Calculated properties

RuPt [P4/mmm], +1.6% biaxial strain in the (001) plane; PBEsol (remark: doubtful); strain energy per atom 10.22 meV per atom
FeSbCl [Pmn21, orthorhombic], lattice fixed to that of FeBiCl; PBEsol; magnetic moment 0.84 μB/atom
HfTi2RuO8 [Pm]; MACE-MPA-0 (machine-learned potential); volume 11.3 Å^3/atom
Na2PtH4 [I4/mmm, tetragonal]; PBEsol; theoretical minimum direct band gap 2.074 eV
In2GaAlO6 [Cm, monoclinic]; PBE; volume 12.2 Å^3/atom
InP (indium phosphide) [R-3m, rhombohedral]; PBE; mass density 4.537 g/cm3; mean nearest-neighbor separation 2.413 Å; unit cell dimension a 4.199 Å; unit cell dimension c 20.96 Å; mean bond length between the In site and its 4 nearest neighbours 2.667 Å [measured: InP (F-43m): density = 4.791 g/cm³ (300 K)]
W2Ti2Si3Ge [Pmm2, orthorhombic]; vdW-DF; density of states within about 0.2 eV of the Fermi energy 0.446 states/eV per atom
rock salt titanium nitride [Fm-3m, cubic]; LDA; density of states within about 0.2 eV of the Fermi energy 0.393 states/eV per atom; Fermi-surface average of vF 7.457 10⁵ m/s; G_Hill 212.3 GPa; E_VRH 522.2 GPa; elastic modulus C11 694.6 GPa; elastic modulus C12 135.8 GPa [measured: shear modulus = 173 GPa (Brillouin scattering), Young's modulus = 350 GPa, C11 = 625 GPa (cubic), C12 = 171 GPa (cubic)]
GeMoN2F4 [Amm2]; r2SCANh; theoretical electronic band gap 3.74 eV
TaNb5C2N4 [C2/m, monoclinic], (010) biaxial strain, ε = +1.6%; r2SCAN; density of states within about 0.4 eV of the Fermi energy 0.354 states/eV per atom; strain energy per atom 9.505 meV per atom; ⟨σ∥⟩ (tension positive) 8.542 GPa
Sc2InGaO6 [Cm, monoclinic], (001) biaxial strain, ε = -1.2%; PBEsol; average electron effective mass 0.47 mₑ
TaW7 [P2/m], -2.25% uniaxial strain along [001], other dimensions held; LDA; density of states within about 0.2 eV of the Fermi energy 0.406 states/eV per atom
Ga3AlN4 [P3m1, trigonal]; PBEsol; mass density 5.444 g/cm3; mean nearest-neighbor separation 1.925 Å; unit cell dimension a 3.164 Å; unit cell dimension c 10.28 Å; mean bond length between the Ga site and its 4 nearest neighbours 1.942 Å
ZnSnS3 [P3m1], started as P3m1; PBE+D3(BJ); volume 22.2 Å^3/atom
PtNiGe2 [Pmc21, orthorhombic], (001) biaxial strain, ε = +3.6%; MACE-MPA-0 (machine-learned potential); volume 15.9 Å^3/atom
Fe6Al2SnSi3 [P3m1, trigonal]; PET-OMat-S (machine-learned potential) (remark: without LO-TO splitting); highest Γ-point phonon frequency 438 1/cm
Mg2SnSiN4 [I-4, tetragonal]; PBEsol; volume 12.2 Å^3/atom
PdRuSi [P-62m, hexagonal], (0001) biaxial strain, ε = +2%; r2SCAN; theoretical electronic band gap 0.00 eV
K3TaNb2O9 [Cm, monoclinic], (100) biaxial strain, ε = -1%; PBE; theoretical minimum direct band gap 2.431 eV
EuH2 (europium(II) hydride) [Pnma, orthorhombic], (001) biaxial strain, ε = -1.5%; SevenNet-l3i5+D3(BJ) (machine-learned potential); strain energy per atom 1.532 meV per atom; ⟨σ∥⟩ (tension positive) -1.279 GPa
scheelite SrWO4 [I41/a], at 8 GPa; PBEsol; theoretical minimum direct band gap 4.316 eV
KBaCoO3 [Cmce, orthorhombic]; PBE+U; enthalpy of formation -2.06 eV per atom
MnFeCo6 [P4/mmm]; PET-OMat-S (machine-learned potential); bulk modulus 92 GPa
PtAg2NiSi4 [Pm, monoclinic]; PBE; mass density 7.193 g/cm3; mean nearest-neighbor separation 2.387 Å; unit cell dimension a 5.352 Å; unit-cell edge length b 3.755 Å; unit cell dimension c 6.684 Å; interaxial angle β in the conventional cell 90.80 degrees
GeInSbTe4, 2D slab; PBE (remark: doubtful); IP 4.91 eV
delta-TiH2 [Fm-3m], -1.2% uniaxial strain along [111]; r2SCAN; volume 7.2 Å^3/atom [measured: unstrained TiH2 (Fm-3m): volume = 7.25 Å³/atom (diffraction)]
SrCaTi2O6 [I-42m], at 12 GPa; PBEsol (remark: doubtful); unit cell dimension c 7.716 Å
Mo2ZrTiN4 [Pmm2, orthorhombic], lattice fixed to that of Cr2ZrTiN4; r2SCAN; density of states within about 0.2 eV of the Fermi energy 0.528 states/eV per atom
Si3Ge [P-4m2, tetragonal]; MACE-MPA-0 (machine-learned potential); G_Hill 45.68 GPa; E_VRH 115.1 GPa; elastic modulus C11 150.8 GPa; elastic modulus C12 28.04 GPa; elastic modulus C13 59.97 GPa; elastic modulus C33 122.3 GPa
HfNiAl [P-62m]; LAK; density of states within about 0.2 eV of the Fermi energy 0.349 states/eV per atom
In2TeS [R-3m, rhombohedral]; PBE; bulk modulus 47 GPa
MoCr6Co [P-6m2, hexagonal]; MACE-MPA-0 (machine-learned potential); volume 12.2 Å^3/atom